Measurements on CsAuI3 (I4/mmm) find a volume of 41.49 Å³/atom (297 K, diffraction). tetragonal CsAuI3 perovskite was studied in revTPSS, where its V/N equals 42.0 A^3/atom.
In experiments on AgF (Fm-3m), the zone-centre TO phonon is 5.1 THz (NaCl structure). Within revPBE, rock-salt silver monofluoride (remark: without LO-TO splitting) is found to have a top zone-centre optical mode of 133 cm⁻¹.
Experimentally, GeS2 (P21/c) has a = 6.695, b = 16.037, c = 11.423 Å (monoclinic layered, single crystal, 300 K, single-crystal X-ray diffraction, on the paper's own axes). β-germanium(IV) sulfide was studied in r²SCAN, where its a-axis length equals 6.786 angstrom, its b lattice parameter equals 16.305 angstrom, its unit-cell edge length c equals 12.121 angstrom and its lattice parameter β equals 91.03 °.
When FeSe2 (Pnnm) is measured, a = 4.783, b = 5.777, c = 3.579 Å (50 K, diffraction, on the paper's own axes). Within BLYP, marcasite-type iron diselenide is found to have an a-axis length of 4.934 angstrom, a b lattice parameter of 5.917 angstrom and a unit-cell edge length c of 3.678 angstrom.
rock-salt ytterbium monoselenide in Fm-3m was studied in revPBE+D3, where its elastic stiffness coefficient c33 equals 168 GPa, its elastic stiffness coefficient c44 equals 29.4 GPa and its elastic stiffness coefficient c66 equals 29.4 GPa.
In experiments on YNiSb (F-43m), the volume is 20.96 Å³/atom (diffraction). half-Heusler YNiSb was studied in PBE+U, where its V/N equals 21.7 A^3/atom.
Measurements on CaBi2 (Cmcm) find a = 4.696, b = 17.081, c = 4.611 Å (orthorhombic ZrSi2 type, 300 K, powder XRD, on the paper's own axes). CaBi2 in Cmcm was studied in PBE0, where its a-axis length equals 4.768 angstrom, its b lattice parameter equals 17.180 angstrom and its unit-cell edge length c equals 4.536 angstrom.
In the lab, Mg2Cu (Fddd) shows a = 5.284, b = 9.07, c = 18.25 Å (diffraction, on the paper's own axes). Mg2Cu in Fddd was studied in r2SCANh, where its a-axis length equals 5.237 angstrom, its b lattice parameter equals 8.987 angstrom and its unit-cell edge length c equals 18.156 angstrom.
Within optB88-vdW, CsNO3 in P31 is found to have a computed band gap of 3.36 eV.
Measurements on Mg3Sb2 (P-3m1) find a volume of 26.18 Å³/atom (diffraction). Within SCAN, Mg3Sb2 in P-3m1 is found to have a V/N of 25.9 A^3/atom.
In experiments on YNi (Pnma), the volume is 20.34 Å³/atom (diffraction). FeB-type YNi was studied in r²SCAN, where its V/N equals 20.1 A^3/atom.
LiBaB9O15 in R-3c was studied in PBE0, where its computed minimum vertical gap between the valence and conduction bands equals 8.17 eV.